First-principles data

| Compound | Space group | System | Functional | Result | expt. |
|---|---|---|---|---|---|
| orthorhombic nickel tungsten oxide (NiWO4) | #65 | antiferromagnetic order between adjacent (010) planes | rev-vdW-DF2 | density of states within about 0.4 eV of the Fermi energy 0.314 states/eV per atom; maximum atom-resolved spin moment 1.192 Bohr magnetons; E − E(FM start) 0.08 meV per Ni atom | NiWO4 (P2/c): ordered moment 2.25 μB (for Ni, by neutron diffraction, on a single crystal) |
| NbMoAl10 | R-3 | -3% uniaxial strain along [0001] | PBE | density of states within about 0.4 eV of the Fermi energy 0.204 states/eV per atom | - |